Computed values

- KPuO2(NO3)3 (space group C2/c): r2SCAN+U μ_0M_s 0.10 T
- CaLaPdSi2 (space group C2/m): r2SCAN interband imaginary permittivity ε″ at 0.5 eV 32, interband imaginary permittivity ε″ at 0.75 eV 25, interband imaginary permittivity ε″ at 1 eV 21, interband imaginary permittivity ε″ at 1.25 eV 18, interband imaginary permittivity ε″ at 1.5 eV 19, interband imaginary permittivity ε″ at 2 eV 13
- C18H14BrNO (space group P2_1): r2SCAN+rVV10 hole eff. mass (a direction) 0.66 m0
- Sr3ZrTi2O9 (space group C2/m): r2SCAN mean atomic volume 13 Å^3/atom
- Pd5AuBi2 (space group Pmma): r2SCAN ρλ along the worst axis 23.4 ×10⁻¹⁶ Ω m²
- AgAsS2 (space group P21): r2SCAN mean atomic volume 22 Å^3/atom; vs observed: AgAsS2 (R-3): volume = 21.44 Å³/atom (diffraction)
- eta-Nb3Fe3N: r2SCAN formation enthalpy -0.5 eV per atom
- anti-CdCl2-type cesium monoxide (space group R-3m): r2SCAN+rVV10 minimum cesium–oxygen bond distance d_min 2.83 Å
- MnRh6Ir (space group P4/mmm): r2SCAN smallest rhodium–rhodium separation d_min 2.67 Å, minimum rhodium–iridium bond distance d_min 2.68 Å, minimum manganese–rhodium bond distance d_min 2.69 Å
- Sr2Ca6RhAu (space group Fm-3m): r2SCAN average QTAIM charge of Sr 0.65 e, average QTAIM charge of Ca 1.00 e, average QTAIM charge of Rh -4.17 e, average QTAIM charge of Au -3.16 e
- SbAs3 (space group R3m): r2SCAN+rVV10 4p-projected electron count per As site in the occupied bands 3.3, As 4p-band center vs. EF (occupied states) -4.00 eV
- usovite-type Ba2CaCuCr2F14: r2SCAN+U onset of opposite-spin states below the top of the valence band 1.47 eV, CBM offset between the two spin channels 2.48 eV
- Y6C2Te3Se (space group C2/m): r2SCAN dip position in the reflection spectrum 430 nm, reflectance at the dip minimum 28 %
- LiBiZnF6 (space group P-31c): r2SCAN shifted to the HSE06 gap threshold energy for direct absorption of 1 per micrometer 6.44 eV, calculated excess of the optical onset over the energy gap 0.41 eV, threshold energy for direct absorption of 10 per micrometer 6.47 eV, direct-transition absorption coefficient α(589 nm) 0.00 per μm, ideal solar cell efficiency η (thickness L = 0.5 μm, direct absorption) 0.0 %
- NaGaP (space group C2/m): r2SCAN average QTAIM charge of Na 0.83 e, average QTAIM charge of Ga 0.53 e, average QTAIM charge of P -1.36 e
- TiMnGa2 (space group P4/mmm): r2SCAN intensity reflection coefficient at 450 nm 46 %, intensity reflection coefficient at 550 nm 48 %, intensity reflection coefficient at 633 nm 50 %, intensity reflection coefficient at 650 nm 50 %
- BaY2CoO5 (space group Pnma): r2SCAN+U largest local spin moment inside an integration sphere 2.50 Bohr magnetons, relative energy of the lowest-lying non-altermagnetic spin structure (lowest altermagnet taken as zero) -0.8 meV per magnetic atom
- C2H8INS (space group P2_1/c): r2SCAN + SOC magnitude of the valence-band spin splitting 0.00 meV, k-linear spin-splitting coefficient of the valence band 0.00 eV Å, spin-orbit-induced spin splitting in the conduction band 0.00 meV, conduction-band spin-splitting coefficient α 0.00 eV Å
- Zr3Ni2RuGa3 (space group P-62m): r2SCAN Zr 4d projected DOS at the Fermi level (states/eV per Zr atom) 0.34, Ni 3d projected DOS at the Fermi level (states/eV per Ni atom) 0.23, Ru 4d projected DOS at the Fermi level (states/eV per Ru atom) 0.35, Ga 4s projected DOS at the Fermi level (states/eV per Ga atom) 0.012, Ga 4p projected DOS at the Fermi level (states/eV per Ga atom) 0.19
- Sc2RuGa3 (space group R-3m): r2SCAN unscreened intraband plasma energy 4.10 eV, minimum Drude plasma frequency over polarization directions 3.64 eV, energy of the lowest plasmon mode 16.33 eV, quasi-static Q_LSPR (−ε1/ε2) at 633 nm 0.00, percentage of solar radiation absorbed by an opaque slab 44 %, visible light transmission (VLT) through a 10 nm film 29 %
- BaSrPt4 (space group F-43m): r2SCAN intraband plasma frequency 3.89 eV, r.m.s. Fermi speed 4.45 ×10⁵ m/s, λ × ρ0 15.5 ×10⁻¹⁶ Ω m²
- Mn4As3 (space group C2/m): r2SCAN average QTAIM charge of Mn 0.84 e, average QTAIM charge of As -1.12 e
- V2Ru3Ga (space group P4/mmm): r2SCAN + SOC MAE density 0.13 MJ/m³, MAE 0.032 meV per magnetic atom, μ₀M_spin 0.11 T
- Zr3Co8Ga (space group R3m): r2SCAN (remark: metallic, and in good metals electrons carry most of the heat) Pugh ratio (K/G) 3.60, speed of longitudinal sound waves 5.15 km s⁻¹, shear-wave speed cs 2.32 km s⁻¹, average acoustic velocity 2.62 km s⁻¹, TD 327 K, minimal lattice thermal conductivity (k_min) 0.96 W/mK